{"compound": "Ni5Hf", "space_group": "Cmmm", "system": "using the HfPd5 cell parameters", "method": "HSE12s", "computed Eg [eV]": 0.00}
{"compound": "AuK4RbSb2", "space_group": "R-3m", "method": "DD-PBE0", "computed Eg [eV]": 1.62}
{"compound": "CdPtW", "space_group": "P4/nmm", "system": "(001) plane strained biaxially by -1.5%", "method": "SG4", "atomic volume [Å^3/atom]": 16.3}
{"compound": "Al3NiCuIrZr3", "space_group": "P-6", "method": "DFT (PBEsol)", "K0 [GPa]": 151}
{"compound": "Pt2PdFe", "space_group": "P4/mmm", "system": "-1.5% strain applied along the [110] axis", "method": "DFT (PBEsol)", "atomic volume [Å^3/atom]": 14.1}
{"compound": "Au2Cs3Br", "space_group": "P4/mmm", "method": "MACE-MPA-0 (machine-learned potential)", "atomic volume [Å^3/atom]": 41.3}
{"compound": "Li5H4F", "space_group": "R-3m", "method": "DFT (r2SCAN)", "formation energy [eV atom⁻¹]": -1.00}
{"compound": "CaSb2SnO6", "space_group": "R3", "method": "MACE-MPA-0 (machine-learned potential)", "atomic volume [Å^3/atom]": 16.9}
{"compound": "Ca2SrAs2", "space_group": "P-3m1", "system": "(0001) plane strained biaxially by -2.4%", "method": "r2SCAN+D3(BJ)-ATM", "strain energy per atom [meV per atom]": 8.912, "half-trace of the in-plane stress tensor (compression negative) [GPa]": -2.033}
{"compound": "Au2WTi3", "space_group": "P4/mmm", "method": "DFT (LDA)", "remark": "doubtful", "largest atomic spin magnetic moment [μ_B]": 0.000}
{"compound": "GaSiO3", "space_group": "P-31m", "method": "HSE06+BSE", "refractive index at 589 nm including excitonic effects": 1.845}
{"compound": "hexagonal Gd2O3", "system": "biaxially strained by -3.6% in the (10-10) plane, cell otherwise fixed", "observed": "unstrained Gd2O3 (Ia-3): highest zone-centre phonon = 569 cm⁻¹ (powder, Raman)", "method": "HISS", "remark": "without LO-TO splitting", "top zone-centre optical mode [cm-1]": 538}
{"compound": "Al3Ru2Cd", "space_group": "P4/mmm", "method": "DFT (LDA)", "N(E) within ~0.2 eV of EF [states/eV per atom]": 0.266}
{"compound": "Pt2Mo-type Ni2V", "method": "WC", "remark": "doubtful: it includes the strain energy of another functional's geometry", "formation energy [eV atom⁻¹]": -0.26}
{"compound": "SrGaB2S3O3", "space_group": "P1", "method": "DFT (PBEsol)", "remark": "doubtful: the cell and its end members may not have kept one structure", "alloy formation enthalpy from the R-3 parent compounds SrGaB2O6 and SrGaB2S6 [meV per atom]": -55.22}
{"compound": "NiSr2BaS4", "space_group": "C2/c", "method": "DFT (PBEsol)", "remark": "not the ground state", "net magnetization [μB/atom]": 0.25}
{"compound": "CrYF6", "space_group": "R-3", "system": "(0001) plane strained biaxially by -1.5%", "method": "hybrid DFT (HSE06)", "computed Eg [eV]": 5.78}
{"compound": "YTe2", "space_group": "P4/nmm", "method": "hybrid DFT (HSE06)", "atomic volume [Å^3/atom]": 28.8}
{"compound": "SrLaNi4", "space_group": "F-43m", "method": "PET-OMat-S (machine-learned potential)", "K0 [GPa]": 87}
{"compound": "NiBa", "space_group": "P6_3/mmc", "method": "revTPSS", "remark": "doubtful: it includes the strain energy of another functional's geometry", "formation energy [eV atom⁻¹]": 0.14}
{"compound": "ZnAuRuZr", "space_group": "I-4m2", "method": "MACE-MPA-0 (machine-learned potential)", "C44 [GPa]": 53.19, "Poisson's ratio from the Hill-averaged bulk and shear moduli": 0.371, "speed of sound (longitudinal, polycrystalline) [km/s]": 4.507, "polycrystalline shear wave velocity [km/s]": 2.043, "Debye temperature from elastic constants [K]": 268.1}
{"compound": "Ag3K3P2", "space_group": "R-3m", "method": "DFT (r2SCAN)", "formation energy [eV atom⁻¹]": -0.41}
{"compound": "GaPt2Mn", "space_group": "P4/mmm", "method": "r2SCAN-L", "remark": "not the ground state", "computed Eg [eV]": 0.00}
{"compound": "Rh2CuAl2", "space_group": "P3m1", "method": "PET-OMat-S (machine-learned potential)", "formation energy [eV atom⁻¹]": -0.51}
{"compound": "Li4TiSnO6", "space_group": "C2/m", "method": "DFT (r2SCAN)", "remark": "doubtful: the cell and its end members may not have kept one structure", "alloy formation enthalpy from the Cmmm parent compounds Li2SnO3 and Li2TiO3 [meV per atom]": 23.07}
{"compound": "Ni3Al2As", "space_group": "R-3m", "method": "DFT (PBEsol)", "remark": "doubtful: the average over energy may be far from the value at the Fermi level itself, and can even change the other way", "N(E) within ~0.2 eV of EF [states/eV per atom]": 0.437}
{"compound": "SiBiTe3", "space_group": "P-31m", "method": "TASK", "hole effective mass (harmonic mean over directions) [m0]": 0.961}
{"compound": "GeSi2", "space_group": "P-3m1", "system": "(0001) plane strained biaxially by -1.5%", "method": "DFT (r2SCAN)", "remark": "without LO-TO splitting", "top zone-centre optical mode [cm-1]": 513}
{"compound": "orthorhombic NiGe", "space_group": "Pnma", "system": "(010) plane strained biaxially by -0.8%", "method": "hybrid DFT (HSE06)", "min. optical phonon freq. at Γ (imag. as negative) [cm-1]": 107.0}
{"compound": "MgRb4P2", "space_group": "R-3m", "method": "DFT (LDA)", "atomic volume [Å^3/atom]": 37.6}
{"compound": "In2Ba2O5", "space_group": "C2/m", "method": "DFT (r2SCAN)", "remark": "doubtful: two programs disagree under PBEsol", "hole effective mass (harmonic mean over directions) [m0]": 1.501}
{"compound": "ZrNBr", "space_group": "R-3m", "observed": "ZrNBr (Pmmn): volume = 21.37 Å³/atom (diffraction)", "method": "HSE06+D3(BJ)", "atomic volume [Å^3/atom]": 17.9}